hybrid DFT (HSE06) run on rock-salt tin monotelluride, uniaxially strained by -0.8% along [001] finished: theoretical band-gap energy = 0.2 eV [experiment: unstrained SnTe (Fm-3m): band gap = 0.2 eV]
DFT (r2SCAN) run on Ta4AlGe (space group I422, tetragonal) finished: theoretical band-gap energy = 0.0 eV
HSE12s run on BaSr4Y4 (space group I4/mmm), on the lattice of BaSr4Ca4 finished: theoretical band-gap energy = 0.0 eV
r2SCAN0+SOC run on Tl2O6BrCl (space group R3m, rhombohedral) (remark: doubtful: it relaxed to a cell whose proportions differ from the given one's by over 8%) finished: theoretical band-gap energy = 6.4 eV